Compound & Symmetry & System & experiment & Method & Volume [Å³/atom] \\
\hline
Pd5CuCd4 & P4/mmm & - & - & PET-OMat-S (machine-learned potential) & 17 \\
rhombohedral Pd$_2$Se$_3$ & R-3m & - & - & rVV10 & 20 \\
Hg2Zn5S7 & I-4m2 & - & - & DFT-r2SCAN & 21 \\
orthorhombic SbTaO$_4$ & Cmc2$_1$ & - & SbTaO4 (Pnna): volume 13.37 Å³/atom (diffraction) & DFT-HSE06 & 14 \\
monoclinic CuAg$_9$ & C2/m & - & - & DFT-PBEsol & 16 \\
TiPo & P63/mmc & - & volume 22.66 Å³/atom (diffraction) & N12 & 23 \\
cubic BaKP & F-43m & +2.4% biaxial strain in the (110) plane & - & DFT-HSE06 & 38 \\
tetragonal Ag$_2$Co & I4/mmm & - & - & EAM (force field) & 15 \\